Calculated properties

Within Boltzmann equation in r²SCAN, with Ga's mass set to 27, GaAl4Sb5 in Imm2, orthorhombic (temperature: 300, mass of: Ga, mass: 27.0) is found to have a κl,avg (300 K, BTE, r2SCAN, mass of one element modified) of 48.49 W/mK, a lattice thermal conductivity along the most conductive direction at room temperature (BTE, r2SCAN, atomic mass of one element changed) of 53.65 W/mK, a lowest directional κL at room temperature (r2SCAN, phonon BTE, mass of one element altered) of 41.58 W/mK, a r2SCAN-BTE phonon thermal conductivity anisotropy factor (highest/lowest direction) at room temperature after changing the atomic mass of one element of 1.29, an orientationally averaged lattice thermal conductivity κl at room temperature with monoisotopic elements and mass substitution on one species (Peierls–Boltzmann equation, r2SCAN) of 50.55 W/mK and an average frequency-normalised phonon broadening at room temperature from Boltzmann transport in r2SCAN with a modified mass for one element of 0.19 %.
Ag2CdSiTeS3 in Cm, monoclinic was studied in the Bethe-Salpeter equation for an X-ray absorption spectrum (on r²SCAN's bands), where its S K-edge XANES first-peak cross section (BSE) equals 0.26 Mb.
Within r²SCAN+rVV10, a (0001) slab of Pt2Te3 in R-3m, rhombohedral is found to have a work function of 4.7 eV.
SrScIO6 in P312 (temperature: 300) was studied in Boltzmann equation in r²SCAN, where its mean phonon thermal conductivity at room temperature calculated with the r2SCAN functional equals 5.75 W/mK, its 300 K lattice thermal conductivity (LTC) in the lowest-κ direction from r2SCAN Boltzmann transport calculations equals 4.13 W/mK, its ratio of maximum to minimum directional lattice thermal conductivity at room temperature from the Boltzmann transport equation with the r2SCAN functional equals 1.59, its average frequency-normalised phonon linewidth at room temperature (Boltzmann transport, r2SCAN) equals 1.30 % and its coherence fraction κC/(κP + κC) at room temperature from r2SCAN BTE calculations equals 2.36 %.
Na12LiIn6 in R-3 was studied in r²SCAN+rVV10, where its bulk elastic modulus equals 18 GPa.
BaAg2GeTe4 in I222, orthorhombic was studied in r²SCAN+rVV10, where its net magnetic moment μ equals 0.0 μB per atom.
Within r²SCAN+rVV10, YPtBi in F-43m, cubic is found to have a photon-energy span of the hyperbolic band of 0.00 eV, a CIELAB chroma C*ab of 3, a L* value of 76, a red–green coordinate a* of 0.00, a b* value of -3 and a solar absorptance of a flat surface of 54 %.
Pb2Pr4Cl3 in P-3m1, trigonal was studied in isotropic Eliashberg theory in r²SCAN, where its superconducting critical temperature Tc from the isotropic Eliashberg equations equals 0.8 K.
Within a photodiode's simulation (drift-diffusion, with G0W0's gap and AMSET on r²SCAN's bands), CdZn4Se5 in I-4m2, tetragonal (wavelength: 580, thickness: 500, diameter: 5, bias: 0, gap: G0W0, bands: semilocal) is found to have a QE (λ = 580 nm) of 0.00 % and a η × f_3dB of 0.00 GHz.
In3GaP4 in P-43m was studied in r²SCAN's bands fitted to HSE06's (with spin-orbit coupling), where its SOC-included HSE06 gap of the input bands equals 1.55 eV.
alpha-BiB3O6 in C2 was studied in HSEsol, where its ΔHf equals -2.3 eV atom⁻¹.
In experiments on Ba2InO3F (P4/nmm), the band gap is 4.28 eV (powder, diffuse reflectance). Ba2InO3F in P4/nmm, tetragonal was studied in HSE06, where its theoretical E_gap equals 3.6 eV.